Computed values

We ran PBE on Cd2P2O7 (C2/m) and found that its cell volume per atom is 13 Å^3/atom. Measurements on Cd2P2O7 (P-1) find a volume of 12.12 Å³/atom (292 K, diffraction).

When MgCr4Te8 (R-3m) is calculated with PBE, the cell volume per atom is 27 Å^3/atom.